Computed values

CsCuGaF6 in Imma by r2SCAN → energy above hull (E_hull) 0.0 meV per atom, energy of cohesion 4.06 eV per atom, ρ 4.63 g cm⁻³
SrGeP2 in I-42d by HSE06 → calculated Eg 1.32 eV
Fr3BAs2 in C2/c by r²SCAN+rVV10 → B 2p orbital occupancy per atom 2.5, As 4s orbital occupancy per atom 1.6, occupied As 4s band center relative to the valence band maximum -9.48 eV, As 4p orbital occupancy per atom 4.1, occupied As 4p band center relative to the valence band maximum -1.37 eV
ordered YSn0.5Ge0.5 in P2_1/m by r2SCAN → average interband ε₂ between 800 and 2500 nm 19
monoclinic Cu2SiS3 in Cc by r²SCAN with spin–orbit coupling → r2SCAN+SOC band gap 0.98 eV [measured: band gap = 2.56 eV (powder)]
AlCrUO6 in P-31c by r²SCAN+U → size of the spin moment per chromium atom with spin-orbit interaction included 2.37 Bohr magnetons, size of the spin moment per uranium atom with spin-orbit interaction included 0.14 Bohr magnetons, total spin magnetization with SOC 2.99 μB per formula unit
Ti5FeRh6 in Immm by r2SCAN → resistivity × MFP, worst axis 28.4 ×10⁻¹⁶ Ω m², transport spin polarization 16 %
CaSc5Zn6 in Immm by r2SCAN → interband imaginary permittivity ε″ at 0.5 eV 40, interband imaginary permittivity ε″ at 0.75 eV 18, interband imaginary permittivity ε″ at 1 eV 12, interband imaginary permittivity ε″ at 1.25 eV 14, interband imaginary permittivity ε″ at 1.5 eV 15, interband imaginary permittivity ε″ at 2 eV 16
Sr4HgSn2 in R-3m by r2SCAN → bulk modulus 30 GPa
Mn3Ti(PO4)4 in Pm by r²SCAN+U → elastic tensor component C11 101 GPa, elastic tensor component C12 -5.2 GPa, elastic tensor component C13 32.9 GPa, elastic tensor component C22 163 GPa, elastic tensor component C23 -10.9 GPa, elastic tensor component C33 130 GPa
Ca2Mg3Ir in P63/mmc by r2SCAN → mean Bader effective charge QB of Ca 1.26 e, mean Bader effective charge QB of Ir -4.22 e
NiFeSi2O6 in C2/c by r²SCAN+U → minimum silicon–oxygen bond distance d_min 1.60 Å, minimum iron–oxygen bond distance d_min 2.00 Å, minimum nickel–oxygen bond distance d_min 2.03 Å
ZrCu4Al in P6/mmm by r2SCAN → reflectivity for light of wavelength 450 nm 47 %, reflectivity for light of wavelength 550 nm 43 %, reflectivity for light of wavelength 633 nm 59 %, reflectivity for light of wavelength 650 nm 62 %
Sc3Zr3TaN8 in R-3m by r2SCAN → minimum tantalum–nitrogen bond distance d_min 2.10 Å, minimum scandium–nitrogen bond distance d_min 2.25 Å, minimum zirconium–nitrogen bond distance d_min 2.25 Å
Y4NiAl in F-43m by r2SCAN → elastic tensor component C11 94.1 GPa, elastic tensor component C12 44.7 GPa, elastic tensor component C44 28.7 GPa
Rb4GeWSe6 in P1 by r²SCAN+rVV10 → occupied W 5d band center relative to the valence band maximum -3.11 eV, Se 4p orbital occupancy per atom 4.7, occupied Se 4p band center relative to the valence band maximum -2.52 eV